{"formula": "HfSc₂MgTe₆", "sg": "Fdd2, no. 43", "xc": "r2SCAN+rVV10", "volume [Å³ per atom]": 29.7}
{"formula": "K5Pd7Sc5Te19", "sg": "P3m1", "xc": "PBEsol", "volume [Å³ per atom]": 27.2}
{"formula": "Ti₂FeN₃", "sg": "P2₁/m, no. 11", "xc": "r2SCAN", "volume [Å³ per atom]": 9.5}
{"formula": "Ti3S7", "sg": "P-3", "xc": "r2SCAN+rVV10", "volume [Å³ per atom]": 19.5}
{"formula": "Cd3I5", "sg": "P-3m1", "xc": "r2SCAN+rVV10", "volume [Å³ per atom]": 36.1}
{"formula": "Bi₂Ca₆S₉", "sg": "Cmcm, no. 63", "xc": "r2SCAN+rVV10", "volume [Å³ per atom]": 23.8}
{"formula": "AuBa₃O₄", "sg": "I4/mmm, no. 139", "xc": "r2SCAN+rVV10", "volume [Å³ per atom]": 19.4}
{"formula": "VO₄BFH", "sg": "P2₁2₁2₁, no. 19", "xc": "r2SCAN+U+rVV10", "volume [Å³ per atom]": 9.4}
{"formula": "Ca₂SrO₃", "sg": "Immm, no. 71", "xc": "r2SCAN", "volume [Å³ per atom]": 14.9}
{"formula": "SnIn₄S₄", "sg": "Pa-3, no. 205", "xc": "HSEsol", "volume [Å³ per atom]": 26.3}
{"formula": "IrNiP", "sg": "P4/nmm, no. 129", "xc": "r2SCAN", "volume [Å³ per atom]": 13.1}
{"formula": "Hg₄EuP₁₂Te", "sg": "P-6, no. 174", "xc": "r2SCAN+rVV10", "volume [Å³ per atom]": 22.1}
{"formula": "Nb11VB12", "sg": "Pm", "xc": "r2SCAN", "volume [Å³ per atom]": 11.3}
{"formula": "AlCs₂AsS", "sg": "Pbam, no. 55", "xc": "HSE06+D3", "volume [Å³ per atom]": 31.5}
{"formula": "La2HfN3", "sg": "P4/nmm", "xc": "r2SCAN", "volume [Å³ per atom]": 17.3}
{"formula": "Zn₂₃Zr₆Si", "sg": "Fm-3m, no. 225", "xc": "r2SCAN", "volume [Å³ per atom]": 15.4}
{"formula": "V₄Mg₂LiB₁₀F₂", "sg": "R-3m, no. 166", "case": "non-spin-polarized", "xc": "r2SCAN", "volume [Å³ per atom]": 8.6}
{"formula": "kyawthuite (BiSbO4)", "sg": "C2/c", "xc": "HSE06", "volume [Å³ per atom]": 13.2, "experiment": "volume 12.86 Å³/atom (293 K, diffraction)"}
{"formula": "Pd₂Te₃S", "sg": "P6₃/mmc, no. 194", "case": "non-spin-polarized", "xc": "r2SCAN+rVV10", "volume [Å³ per atom]": 22.8}
{"formula": "BiCuMg2W4O16", "sg": "P2/c", "xc": "HSE06", "volume [Å³ per atom]": 12.1}
{"formula": "Be₂RaAs₂", "sg": "I4/mmm, no. 139", "xc": "r2SCAN", "volume [Å³ per atom]": 20.7}
{"formula": "TcW₈Si", "sg": "P4mm, no. 99", "xc": "r2SCAN", "volume [Å³ per atom]": 15.3}
{"formula": "Ni₄VZr", "sg": "F-43m, no. 216", "xc": "r2SCAN", "volume [Å³ per atom]": 12.8}
{"formula": "TlCaPb2SnV3O12", "sg": "P-1", "xc": "HSE06", "volume [Å³ per atom]": 17.2}